Calculated properties

When the (10-10) W2Fe3P surface (space group No. 194) (12.3 Å film) is calculated with DFT (r2SCAN), the N(E) within ~0.2 eV of E_F is 0.589 states/eV per atom, the spin polarization near E_F is -10.55 % and the largest atomic spin magnetic moment is 2.914 Bohr magnetons.
When sulfur-site bromine (Br(S)) (next to 1 Cu and 3 Ti) in Cu2CoTi3S8 (space group No. 166) (1 in 16) is calculated with PBEsol+DMFT, the largest persistent d-electron local moment in the paramagnet is 1.698 Bohr magnetons and the largest instantaneous d-electron local moment is 1.910 Bohr magnetons.
When Ba2GeTe5 (space group No. 8) is calculated with MS1, the N(E) within ~0.4 eV of E_F is 0.134 states/eV per atom.
When As substituting for Te in CsRbHgTe (space group F-43m) (1 in 8) is calculated with DFT-PBEsol, the total spin magnetic moment of the cell is 1 Bohr magnetons.
When a neutral In vacancy in Mg2TiRh4In (space group P4/mmm) (32-atom cell) is calculated with LDA (VWN), the N(E) within ~0.4 eV of E_F is 0.419 states/eV per atom.
When Rh4Ni (space group No. 71) is calculated with MS0 (remark: doubtful: it includes the strain energy of another functional's geometry), the E_form is 0.05 eV atom⁻¹.
We ran hybrid DFT (HSE06) on LaNi2Al5 (space group No. 71) (remark: doubtful: it includes the strain energy of another functional's geometry) and found that its E_form is -0.68 eV atom⁻¹.
We ran hybrid DFT (HSE06) on silver-site platinum (Pt(Ag)) (next to 8 Ag, 2 Al and 2 In) in ordered Ag3In0.5Al0.5 (space group No. 123) (1 in 24) and found that its N(E) within ~0.4 eV of E_F is 0.279 states/eV per atom.
We ran DFT (LDA) on an atomically thin sheet of WSSe and found that its electron affinity (EA) is 3.87 eV.
We ran r2SCAN+SOC on the (11-20) BaAgP surface (space group No. 194) (4.4 Å film) and found that its E_surf is 0.74 J/m^2.
We ran DFT-PBEsol on Al substituting for Sn in SrLaFeSnO6 (space group Pc) (1 in 4) (remark: not the ground state) and found that its total spin magnetic moment of the cell is 19 Bohr magnetons and its largest atomic spin magnetic moment is 3.718 Bohr magnetons.
We ran r2SCAN+rVV10 on the (100) InAl2As3 surface (space group No. 31) (12.3 Å film) and found that its electron affinity (EA) is 4.05 eV.
Measurements on Ni3Fe (Pm-3m) find an ordered moment of 2.99 μB (Cu3Au type, for Fe, ordered state). We ran optB86b-vdW on awaruite (Ni3Fe) and found that its N(E) within ~0.4 eV of E_F is 0.931 states/eV per atom, its spin polarization near E_F is -61.31 % and its largest atomic spin magnetic moment is 2.839 Bohr magnetons.
When Fe6Co3Pt4Ni3 (space group No. 65) is calculated with HSEsol, the N(E) within ~0.4 eV of E_F is 0.247 states/eV per atom, the spin polarization near E_F is -38.06 % and the largest atomic spin magnetic moment is 3.447 Bohr magnetons.
We ran DFT (LDA) on a neutral aluminum antisite on the arsenic site (Al(As)) (next to 2 Al and 2 In) in InAl4P2As3 (space group No. 119) (30-atom cell, from the pure elements) (remark: doubtful: it includes the strain energy of another functional's geometry) and found that its energy of formation is 2.87 eV.
We ran DFT-PBEsol on a neutral O interstitial in Sc6MnAs2 (space group P-62m) (27-atom cell, from the pure elements) and found that its energy of formation is -5.27 eV.
When BaScSi (space group No. 129) is calculated with DFT (r2SCAN), the calculated bandgap energy is 0.00 eV.
We ran DFT (LDA) on Mg4PdZn2 (space group No. 166) and found that its N(E) within ~0.2 eV of E_F is 0.322 states/eV per atom.
Experimentally, AgAlO2 (P63/mmc) has a volume of 11.09 Å³/atom (diffraction). We ran DFT (r2SCAN) on AgAlO2 (space group P63/mmc) and found that its volume is 11.0 Å³/atom.
When a slab cut parallel to the (11-20) plane of Rb2K2BeAs2 (about 8 Å thick (on the ordered crystal's own axes), with Zn for the outermost Be) is calculated with HISS, the valence band maximum below the vacuum level is 3.17 eV.
We ran PET-OMat-S (machine-learned potential) on the (110) PtSbSe surface (space group No. 31) (9.6 Å film) and found that its E_surf is 0.41 J/m^2.
When potassium-site strontium (Sr(K)) (site 1 of 2) in K2PbZrSe4 (space group No. 10) (1 in 8) is calculated with hybrid DFT (HSE06) (remark: doubtful: the k-mesh, or the interpolation on it, may be too coarse), the calculated maximum bandgap in the neighbourhood of the Fermi energy is 0.873 eV.
When LaAg3Zn2 (space group No. 191) is calculated with DFT (r2SCAN), the unit-cell parameter a is 5.677 angstrom and the c-axis length is 4.291 angstrom.
When WPd5Cu4 (space group No. 123) is calculated with DFT-PBEsol, the volume is 13.4 Å³/atom.